Within r²SCAN, the (001) facet of CMnTiV (No. 107) is found to have a surface energy γ of 2.13 J m⁻².
Al$_{2}$Co$_{2}$Ni (No. 107) was studied in GGA-PBEsol, where its shear modulus equals 96 GPa and its modulus of elasticity equals 246 GPa.
DyNiO$_{4}$Pt (No. 2) was studied in r²SCAN+U, where its atomic volume equals 12.2 Å^3/atom.
Mn$_{3}$Pt (No. 115) was studied in r²SCAN, where its noncollinear (NCL) energy gain ΔE vs. the lowest collinear (CL) state equals 2.9 meV per magnetic atom, its energy gain of noncollinear order at fixed geometry equals 5.0 meV per magnetic atom, its noncoplanar stabilization energy relative to the most stable coplanar or collinear spin configuration equals 0.0 meV per magnetic atom, its energy gain of the lowest magnetic state found (collinear or noncollinear) over the trial's own order equals 33.3 meV per magnetic atom, its angle between the nearest non-collinear spins equals 135 ° and its net magnetization per magnetic atom after relaxation of the spin directions equals 0.00 Bohr magnetons.
In experiments on Pd2MnIn (Fm-3m), the ordered moment is 4.3 μB (powder, for Mn, neutron diffraction). Pd2MnIn (Pmma) was studied in r²SCAN, where its highest magnetic moment on any atom equals 4.17 Bohr magnetons, its magnetisation μ$_{0M}$ equals 0.00 T, its absolute DOS spin polarization at E$_{F}$ equals 0.00 % and its energy of the lowest non-ferromagnetic order relative to the ferromagnetic state equals -23.8 meV per magnetic atom.
O$_{3}$ScZr$_{2}$ (No. 189) was studied in r²SCAN, where its total magnetic moment per atom equals 0.00 μ_B/atom.
Within r²SCAN+rVV10, Sb2SiTe5 (P2/m) is found to have a total magnetic moment per atom of 0.00 μ_B/atom.
Within GGA-PBEsol, AlC$_{2}$Cr$_{2}$Ta (No. 194) is found to have a K$_{0}$ of 211 GPa.
The (210) facet of Bi$_{2}$MnTi$_{4}$ (No. 140) was studied in r²SCAN, where its surface energy γ equals 1.25 J m⁻².
Within r²SCAN+rVV10, AuBaSe$_{3}$Y (No. 12) is found to have a volumetric mass density of 6.14 g/cm^3, a formation energy with respect to competing phases of 86 meV atom⁻¹ and a cohesive energy of 4.76 eV/atom.
In experiments on CuO (C2/c), the volume is 10.13 Å³/atom (diffraction). Within HSE06, CuO (P42/m) is found to have an atomic volume of 10.1 Å^3/atom.
Within r²SCAN, CuO$_{6}$Pt$_{2}$Sc (No. 2) is found to have a formation energy per atom of -1.43 eV/atom.
Within r²SCAN+U+rVV10, SnVO2 (P-3) (remark: the magnetic order is undecided) is found to have a total magnetic moment per atom of 0.47 μ_B/atom.
Bi$_{2}$HfMnS$_{6}$ (No. 60) was studied in r²SCAN+rVV10, where its volumetric mass density equals 6.34 g/cm^3, its formation energy with respect to competing phases equals 20 meV atom⁻¹ and its cohesive energy equals 4.34 eV/atom.
Within HSE06, BaFMgSb (No. 129) is found to have a theoretical VBM–CBM gap of 1.75 eV.
The (01$\bar{1}$) facet of GeLa$_{2}$MgO$_{6}$ (No. 2) was studied in r²SCAN, where its surface energy γ equals 1.27 J m⁻².
Within r²SCAN, Ba$_{2}$HfN$_{5}$Re (No. 74) is found to have a formation energy per atom of -1.18 eV/atom.
Within r²SCAN, Ga$_{3}$OTi$_{5}$ (No. 193) (remark: the magnetic order is undecided) is found to have a total magnetic moment per atom of 0.00 μ_B/atom.
AlInNbSe$_{5}$ (No. 2) was studied in r²SCAN+rVV10, where its volumetric mass density equals 5.36 g/cm^3, its formation energy with respect to competing phases equals 113 meV atom⁻¹ and its cohesive energy equals 4.13 eV/atom.
MnCo2Ir (I-4m2) was studied in r²SCAN, where its atomic volume equals 12.4 Å^3/atom.
O$_{6}$SnTiY$_{2}$ (No. 11) was studied in r²SCAN+rVV10, where its volumetric mass density equals 5.24 g/cm^3, its formation energy with respect to competing phases equals 38 meV atom⁻¹ and its cohesive energy equals 6.72 eV/atom.
Within r²SCAN, C$_{2}$Hf$_{2}$NTa (No. 186) is found to have a total magnetic moment per atom of 0.00 μ_B/atom.
Within r²SCAN+rVV10, Ba3PbPo3Te (Pm-3m) is found to have an atomic volume of 43.0 Å^3/atom.
Within r²SCAN+rVV10, IrO$_{7}$Ru$_{2}$ (No. 131) is found to have a highest magnetic moment on any atom of 0.82 Bohr magnetons, a magnetisation μ$_{0M}$ of 0.00 T and an absolute DOS spin polarization at E$_{F}$ of 0.00 %.